{"compound": "FeN", "space_group": "F4̄3m", "system": "double counting: fixed, bands: pbesol, kelvin: 600", "method": "PBEsol+DMFT at 600 K with a fixed double counting, paramagnetic", "DMFT gap in the paramagnetic phase [eV]": 0.0, "DMFT long-time local moment along one axis in the paramagnetic state, maximum over sites [Bohr magnetons]": 0.89, "largest equal-time local moment along one axis in DMFT [Bohr magnetons]": 2.134}
{"compound": "CaC2-III", "space_group": "C2/m", "method": "r2SCAN+rVV10", "atomic volume [Å³ per atom]": 16.0, "observed": "CaC2 (P-1): volume 16.32 Å³/atom (diffraction)"}